Ge3Si3N8 (#146) was studied in PET-OMAD-S (machine-learned potential) (remark: without LO-TO splitting), where its top optical phonon equals 894 cm-1.
ScInGa2O6 (#146) (+2% axial strain in the [1-100] direction) was studied in SevenNet-0 (machine-learned potential), where its volume equals 11.3 Å³/atom.
Within r2SCAN, Cd2Hg3SeTe4 (#44) is found to have a volume of 34.2 Å³/atom.
In6AlAs7 (#119) (-4.5% axial strain in the [110] direction) was studied in PBEsol, where its mean transverse strain equals 1.685 %.
Within PBEsol, rock-salt NaCl (Fm-3m) (+1% uniaxial strain along [001]) is found to have a lowest optical phonon at the zone centre (negative if imaginary) of 156.5 cm⁻¹.
EuGe2 (P6/mmm) (+1% biaxial strain in the (0001) plane) was studied in LDA, where its net moment equals 2.28 μB/atom.
Experimentally, unstrained ZnS (4H, P63mc) has a = 3.81, c = 12.45 Å. Experimentally, unstrained ZnS (phase not stated) has a density of 4.08 g/cm³ (CVD). 4H-zinc sulfide (+0.8% equibiaxial strain in (0001)) was studied in PBEsol, where its lattice constant a equals 3.817 Å, its lattice constant c equals 12.33 Å, its density equals 4.160 g/cm³, its mean distance to the nearest neighbour equals 2.325 Å, its shortest distance from S to its first shell of neighbours equals 2.322 Å and its longest distance from S to its first shell of neighbours equals 2.331 Å.
Within r²SCAN+rVV10, WSTe (#160) (remark: doubtful: it includes the strain energy of another functional's geometry) is found to have an energy of formation of -0.45 eV/atom.
niobium nitride (NbN) (#194) (constrained to the MoN lattice) was studied in r²SCAN+rVV10, where its density of states within about 0.2 eV of the Fermi level equals 0.259 states/eV per atom and its mean Fermi velocity equals 5.009 10⁵ m/s.
Within PBEsol0, neighborite (sodium magnesium fluoride) (+0.75% equibiaxial strain in (001)) is found to have a calculated band gap of 9.95 eV.
Co21Cd2B6 (#225) was studied in PBE, where its energy of formation equals -0.09 eV/atom.
PZT 50/50 (Pb2ZrTiO6) (#99) was studied in LDA (remark: doubtful: it includes the strain energy of another functional's geometry), where its energy relative to the P4/mmm structure equals -46.55 meV/atom.
In the lab, SrTiO3 (Pm-3m) shows a smallest direct gap of 3.75 eV (perovskite, ellipsometry). cubic strontium titanate (#221) was studied in GW (G0W0@PBE), where its calculated smallest direct gap equals 3.834 eV.
Within PBEsol, Pb2ZrSnO6 (#25) is found to have a density of 8.550 g/cm³, a mean distance to the nearest neighbour of 2.122 Å, a lattice constant a of 4.099 Å, a lattice constant b of 8.155 Å, a lattice constant c of 4.185 Å and a mean distance from the Zr site to its 5 nearest neighbours of 2.055 Å.
zinc-blende beryllium selenide (#216) (-2.4% axial strain in the [111] direction) was studied in PET-MAD-S 1.6+D3(BJ) (machine-learned potential), where its volume equals 16.6 Å³/atom.
Within PBE+D3(BJ), W3ReS8 (#25) is found to have a lattice constant a of 3.144 Å, a lattice constant b of 12.11 Å, a lattice constant c of 5.458 Å, a density of 7.944 g/cm³, a mean distance to the nearest neighbour of 2.398 Å and a shortest distance from S to its first shell of neighbours of 2.373 Å.
Within LDA, lithium chromium titanate (LiCrTiO4) (#74) is found to have a net moment of 0.00 μB/atom.
Within PBE, YSc3Al2N6 (#8) (-1% axial strain in the [001] direction) is found to have a hole mass (harmonic mean over directions) of 0.442 m_e, an energy relative to the unstrained cell of 0.774 meV/atom and a uniaxial stress, positive in tension of -2.026 GPa.
NiCuAl2 (#99) was studied in PBE, where its calculated band gap equals 0.00 eV.
Y3AlN4 (P3m1) (on the lattice of In3AlN4) was studied in PET-OMAD-S (machine-learned potential), where its bulk modulus equals 188 GPa.
HgZn5S6 (#156) was studied in PBEsol, where its energy of formation equals -0.70 eV/atom.
Within LDA, Co2Si (Fm-3m) (spins alternating (110) planes) (remark: doubtful) is found to have a density of states within about 0.4 eV of the Fermi level of 1.305 states/eV per atom.
Y4Ni13C4 (#65) was studied in PBE, where its largest spin moment on one atom equals 0.000 μB.
Within PBEsol, Al5P4As (I-4) (-1% biaxial strain in the (001) plane) is found to have a hole mass (harmonic mean over directions) of 0.329 m_e, an energy relative to the unstrained cell of 1.668 meV/atom and a mean in-plane stress, positive in tension of -1.256 GPa.